Computed values

Cr5GaGe2 (space group I4/mcm), no spin | r2SCAN meta-GGA | ΔHf: 0.18 eV/atom
KZnP3O9 (space group P-6c2) | r2SCAN0 | ΔHf: -2.38 eV/atom
Mg2Mn2CrO8 (space group C2/m) | r2SCAN+U | ΔHf: -2.19 eV/atom
La2NiCoO6 (space group P-1) | r2SCAN+U | ΔHf: -2.49 eV/atom
NaMgAs (space group P4/nmm) | HSEsol | ΔHf: -0.74 eV/atom
Cs2MgF4 (space group I4/mmm) | r2SCAN0 | ΔHf: -3.40 eV/atom
strontium metavanadate (space group Cmce) | r2SCAN+rVV10 | ΔHf: -2.81 eV/atom
Ca3Fe5O11 (space group Pm) | r2SCAN+U | ΔHf: -2.16 eV/atom
NaGaSi2O6 (space group C2/c) | r2SCAN meta-GGA | ΔHf: -2.69 eV/atom
CsAu3O4 (space group C2/m) | r2SCAN meta-GGA | ΔHf: -0.47 eV/atom
Rb5Te2Br (space group R3m) | r2SCAN meta-GGA | ΔHf: -1.37 eV/atom
Fe8Ge3O16 (space group P1) | r2SCAN+U | ΔHf: -1.70 eV/atom
Mn3Co4Sn (space group Im-3m) | r2SCAN meta-GGA | ΔHf: -0.08 eV/atom
Sc2PtAl3 (space group P63/mmc) | r2SCAN meta-GGA | ΔHf: -0.90 eV/atom
Fe4Rh5Sb (space group C2/m) | DFT (PBE) | ΔHf: -0.09 eV/atom
silica (space group P4122) | r2SCAN meta-GGA | ΔHf: -3.00 eV/atom; vs experiment: SiO2 (phase not stated): formation enthalpy = -217.7 kcal/mol (298 K, crystalline)
zabuyelite (lithium carbonate) (space group C2/c) | r2SCAN+rVV10 | ΔHf: -2.04 eV/atom; vs experiment: formation enthalpy = -1200 kJ/mol (thermochemical compilation)
Rb2ScTiCl6 (space group P-3m1) | r2SCAN+U | ΔHf: -2.15 eV/atom
CoB9N9 (space group R3m) | r2SCAN meta-GGA | ΔHf: -1.10 eV/atom
KCdBr3 (space group R3c) | r2SCAN meta-GGA | ΔHf: -1.41 eV/atom
Hf3ZrO8 (space group P1) | r2SCAN meta-GGA | ΔHf: -3.79 eV/atom
SnP2Se3S3 (space group R3) | rev-vdW-DF2 | ΔHf: -0.21 eV/atom
Rb2Ag2F5 (space group P4/mmm) | r2SCAN meta-GGA | ΔHf: -2.03 eV/atom
FeZrF6 (space group C2/m) | r2SCAN meta-GGA | ΔHf: -3.39 eV/atom